{"compound": "La1 Zn2", "space_group": "Imma", "method": "DFT (r2SCAN)", "ΔEf [eV/atom]": -0.40, "lab value": "formation enthalpy -101.1 kJ/mol (powder, 298 K, solution calorimetry in liquid tin)"}
{"compound": "B2 Fe1 Mn1", "space_group": "Amm2", "system": "j: 0.68, double counting: fixed, bands: pbesol, kelvin: 600", "method": "PBEsol+DMFT at 600 K with J = 0.68 eV and a fixed double counting", "minimum of the magnetic-ion character at the VBM and at the CBM (DMFT, 0 if gapless or if the gap is set by a wide band) [%]": 0.00}
{"compound": "Ca2 O6 Pd1 W1 (100) surface", "space_group": "P21/c", "method": "DFT (r2SCAN)", "γ_surf [J m-2]": 1.04}
{"compound": "Co1 Ge2 Ni2", "space_group": "C2/m", "method": "DFT (r2SCAN)", "D_calc [g/cm3]": 8.61, "energy above the convex hull of competing phases [meV per atom]": 26, "E_coh per atom [eV/atom]": 4.54, "Fermi-level density of states [per eV per atom]": 0.42}